Ca(VO)2(PO4)2·4H2O (P1): theory against experiment

### Volume
| source | value | notes |
|---|---|---|
| r2SCAN+U | 9.37 Å³/atom | calculated |
| measured | 9.40 Å³/atom | diffraction |
| measured | 9.39 Å³/atom | diffraction |